We ran DFT (PBE) on CoAg (P63/mmc) (spins antiparallel between neighbouring (11-20) planes) and found that its magnetic moment is 0.00 μB/atom.

We ran PBE+U on NaVSeO4 (P-3m1) and found that its magnetic moment is 0.29 μB/atom.

We ran rev-vdW-DF2 on CrNbS2Se2 (P2/m) (+1.2% [010] uniaxial strain) and found that its magnetic moment is 0.42 μB/atom.

When titanium dichloride (P-3m1) is calculated with DFT (PBEsol), the magnetic moment is 0.09 μB/atom.

When CoBr2 (P-3m1) is calculated with rev-vdW-DF2, the magnetic moment is 0.99 μB/atom.

We ran DFT (PBEsol) on vanadium monoselenide (Cmcm) (applied [010]–[001] shear of +1.5%) and found that its magnetic moment is 0.00 μB/atom.

We ran DFT-LDA on Mn3IrAl3Sn (P-6m2) (ε_biax = -2.4% in the (0001) plane) and found that its magnetic moment is 0.62 μB/atom.

When La2CoNiO6 (R-3) is calculated with DFT (r2SCAN), the magnetic moment is 0.30 μB/atom.

When Fe2Co2Ni (R3m) is calculated with DFT (PBEsol), the magnetic moment is 1.74 μB/atom.

When alpha-MnS (Fm-3m) (on the lattice of MnSe) is calculated with hybrid DFT (HSE06), the magnetic moment is 2.50 μB/atom.

When Lu2Ni3B2C4 (Cmmm) is calculated with DFT (PBE), the magnetic moment is 0.00 μB/atom.

We ran LDA (VWN) on MnAu (R-3m) (remark: not the ground state) and found that its magnetic moment is 1.94 μB/atom.

When NiFe (P-6m2) (+3% shear strain between [1-100] and [0001]) is calculated with optB88-vdW, the magnetic moment is 1.55 μB/atom. When unstrained Fe0.5Ni0.5 (alloy, Fm-3m) is measured, the saturation moment per atom is 1.65 μB (magnetisation).

We ran PBE+U on Rb5KCo2O5 (Cm) and found that its magnetic moment is 0.00 μB/atom.

When LiRu2Tl (I4/mmm) is calculated with WC, the magnetic moment is 0.30 μB/atom.

When MnNbSi2 (P21) (+1.6% [010] uniaxial strain) is calculated with DFT (PBE), the magnetic moment is 0.33 μB/atom.

When MnHg2Pb2 (Fmmm) is calculated with TPSS, the magnetic moment is 0.56 μB/atom.

We ran DFT (PBE) on ordered AgCoAl0.5Ga0.5O3 (Pmm2) (remark: not the ground state) and found that its magnetic moment is 0.51 μB/atom.

When Fe4Co3Ni (Cmmm) (ε_biax = -1.5% in the (001) plane) is calculated with DFT (PBE), the magnetic moment is 2.06 μB/atom.

We ran DFT (r2SCAN) on CsTl2VF6 (R-3) and found that its magnetic moment is 0.00 μB/atom.

When Nd2MnO4 (Fmmm) is calculated with DFT (r2SCAN), the magnetic moment is 0.00 μB/atom.

We ran DFT (PBEsol) on Fe3Co7 (Amm2) and found that its magnetic moment is 1.77 μB/atom.

We ran DFT (r2SCAN) on CsVSiO4 (P63) and found that its magnetic moment is 0.29 μB/atom.

We ran DFT (PBE) on CoNiCu (I4mm) (+1% [110] uniaxial strain) and found that its magnetic moment is 0.74 μB/atom.

When LiNiGa2 (Fm-3m) (on the lattice of LiPtGa2) is calculated with DFT (PBEsol), the magnetic moment is 0.00 μB/atom.

When ordered Ba0.5Ca0.5MnO3 (P4/mmm) (ε_biax = +1.5% in the (001) plane) is calculated with DFT (PBE) (remark: not the ground state), the magnetic moment is 0.60 μB/atom.

When LaFeNi4 (P-6m2) (ε_biax = +2.25% in the (0001) plane) is calculated with RPBE, the magnetic moment is 0.65 μB/atom.

We ran DFT (PBEsol) on BaMnAsBi (I4/mmm) and found that its magnetic moment is 0.00 μB/atom.

We ran DFT (PBE) on PdNi2 (P63/mmc) and found that its magnetic moment is 0.57 μB/atom.

When VAsF (Cmmm) is calculated with DFT (PBEsol), the magnetic moment is 0.00 μB/atom.

We ran PW91 on Fe6CoPd (Amm2) and found that its magnetic moment is 2.23 μB/atom.

We ran PBE+U on a nanosheet of iron(II) chromate (uniaxially strained in-plane by +1.5%, normal to a shortest lattice vector) and found that its magnetic moment is 1.00 μB/atom.